First-principles data

With optB88-vdW, we obtain for NaCl-type zinc(II) sulfide an aggregate compressional wave velocity V$_{P}$ of 5.595 km/s, a polycrystalline transverse sound velocity of 3.123 km/s and a θ$_{D}$ from elastic constants of 404.4 K. As measured, ZnS (phase not stated) has a Debye temperature of 336 K. As measured, ZnS (sphalerite, F-43m) has a longitudinal speed of sound of 5.38 km/s (isotropic polycrystalline average) and a transverse speed of sound of 2.56 km/s. With DFT (PBE), we obtain for HfZrO4 (space group Pc) (on the lattice of HfTiO4) (remark: doubtful) a hole effective mass (harmonic mean over directions) of 1.292 m_0. Calculations on K$_{2}$CaC$_{2}$O$_{6}$ (space group No. 166) ((0001) biaxial strain, ε = -1.5%) with mBJ (remark: doubtful) yield a hole effective mass (harmonic mean over directions) of 2.829 m_0. Calculations on Zr3Ge3N8 (space group R3) (+2% biaxial strain in the (0001) plane, other dimensions held) with DFT (PBEsol) yield a m$_{e}$* of 2.06 m_0. With BLYP, we obtain for C54 titanium disilicide ((001) biaxial strain, ε = -1%) a calculated band gap E$_{g}$ of 0.00 eV. As measured, unstrained TiSi2 (Fddd) has a band gap of 0 eV (a metal, no gap). With HSE06@PBE, we obtain for bismuth(V) fluoride (space group No. 194) a calculated band gap E$_{g}$ of 4.13 eV. With HSEsol, we obtain for MnVO$_{3}$ (space group No. 148) (at 3 GPa) a largest local spin magnetic moment μ$_{spin}$ of 3.996 Bohr magnetons. With MACE-MPA-0 (machine-learned potential), we obtain for CsLiO (space group No. 63) (remark: doubtful: it relaxed to a cell whose proportions differ from the given one's by over 8%) a B$_{0}$ of 15 GPa. With PBE+D3(BJ), we obtain for Au$_{2}$Cu (space group No. 164) ((0001) biaxial strain, ε = +0.75%) a DOS near E$_{F}$ (about ±0.2 eV) of 0.290 states/eV per atom, a Fermi-surface average of v$_{F}$ of 11.18 10⁵ m/s, an energy difference ΔE with respect to the unstrained lattice of 1.299 meV/atom and a mean in-plane normal stress in the tension-positive convention of 1.620 GPa. With DFT-LDA, we obtain for ordered Si$_{0.5}$Ge$_{0.5}$ (space group No. 44) ((001) biaxial strain, ε = -1%) an energy difference ΔE with respect to the unstrained lattice of 2.174 meV/atom and a mean in-plane normal stress in the tension-positive convention of -1.621 GPa. With DFT (PBE), we obtain for Zr$_{3}$Fe$_{4}$Sb$_{2}$ (space group No. 189) (uniaxial strain ε = +4.5% along [11$\bar{2}$0]) a mean atomic volume of 17.4 A^3/atom. With PET-MAD-S 1.6 (machine-learned potential), we obtain for PbSrSn2Se6 (space group Imm2) a formation energy of -0.70 eV/atom. Calculations on La$_{3}$Si$_{2}$N$_{3}$O$_{4}$ (space group No. 71) ((001) biaxial strain, ε = +0.75%) with DFT (PBE) yield a m$_{e}$* of 0.49 m_0. Calculations on Th$_{2}$AsO$_{2}$I (space group No. 99) with HSE03 yield a calculated E$_{g}$ (direct) of 0.605 eV. Calculations on ZrWMo$_{2}$N$_{4}$ (space group No. 164) ((0001) biaxial strain, ε = +1.2%) with DFT (PBE) yield a mean atomic volume of 10.8 A^3/atom. Calculations on InAlCO (space group P3m1) (+2.4% biaxial strain in the (0001) plane, other dimensions held) with PET-OMAD-S (machine-learned potential) yield an energy difference ΔE with respect to the unstrained lattice of 13.95 meV/atom and a mean in-plane normal stress in the tension-positive convention of 6.422 GPa.